{"formula": "Ni2RhY6(011) surface", "sg": "Immm, orthorhombic", "case": "NM calculation", "xc": "DFT (r2SCAN)", "surface energy γ [J/m^2]": 1.1}
{"formula": "MoNTa", "sg": "P4/nmm, tetragonal", "xc": "PBEsol+DMFT at 600 K, paramagnetic", "mass renormalisation factor within DMFT": 1.05, "Sommerfeld coefficient γ per formula unit from DMFT [mJ/(mol K²)]": 1.8, "instantaneous local moment from dynamical mean-field theory [μB]": 1.707, "long-time local moment from DMFT [μB]": 0.02, "band gap of the paramagnetic state from DMFT [eV]": 0.0}
{"formula": "NZnZr3(130) surface", "sg": "Cmcm, orthorhombic", "xc": "DFT (r2SCAN)", "electron work function [eV]": 3.7}
{"formula": "Fe3Ir4", "sg": "C2/m, monoclinic", "xc": "DFT (r2SCAN)", "largest site-resolved magnetic moment [μB]": 3.14, "μ_0M_s [T]": 0.30, "magnitude of the spin polarisation of the Fermi-level density of states [%]": 0.00, "energy change from FM to the most stable non-FM ordering [meV per magnetic atom]": -114}
{"formula": "ScFeGe", "sg": "P-62m", "xc": "DFT (r2SCAN)", "largest site-resolved magnetic moment [μB]": 2.79, "μ_0M_s [T]": 0.00, "magnitude of the spin polarisation of the Fermi-level density of states [%]": 0.00, "energy change from FM to the most stable non-FM ordering [meV per magnetic atom]": -8.9, "measured": "ordered moment 0.53 μB (hexagonal Fe2P-type, single crystal, for Fe, 4 K, single-crystal neutron diffraction)"}
{"formula": "Ca2RhO4", "sg": "Cmce", "xc": "DFT (r2SCAN)", "remark": "the magnetic order is undecided", "net magnetization [μ_B/atom]": 0.1}
{"formula": "Ruddlesden-Popper MoO4Sr2", "xc": "DFT (r2SCAN)", "bulk modulus K [GPa]": 145}
{"formula": "ZnGaAlTe4", "sg": "I-4", "xc": "hybrid DFT (HSE06)", "theoretical direct band gap [eV]": 2.47}
{"formula": "Li2O3Si", "sg": "Cmc2_1, orthorhombic", "xc": "derived from VASP (r2SCAN) and from the RPA on formation and cohesion (on r2SCAN's orbitals)", "shift in formation energy E_f on going from DFT to RPA [eV/atom]": -0.055}
{"formula": "AlInN2(010) surface", "sg": "Pna2_1, orthorhombic", "xc": "DFT (r2SCAN)", "surface energy γ [J/m^2]": 1.9}
{"formula": "HfO4Zr", "sg": "P2_1/c, monoclinic", "xc": "DFT (r2SCAN)", "volume per atom [Å3/atom]": 13}
{"formula": "AlGaMn", "sg": "Amm2, orthorhombic", "xc": "PBEsol+DMFT at 600 K with a fixed double counting, paramagnetic", "band gap of the paramagnetic state from DMFT [eV]": 0.0, "mass renormalisation factor within DMFT": 3.19, "Sommerfeld coefficient γ per formula unit from DMFT [mJ/(mol K²)]": 28.0, "maximum root-mean-square z component of the instantaneous local moment in DMFT [μB]": 2.36, "max. long-lived local moment mz (DMFT, PM phase) [μB]": 1.44}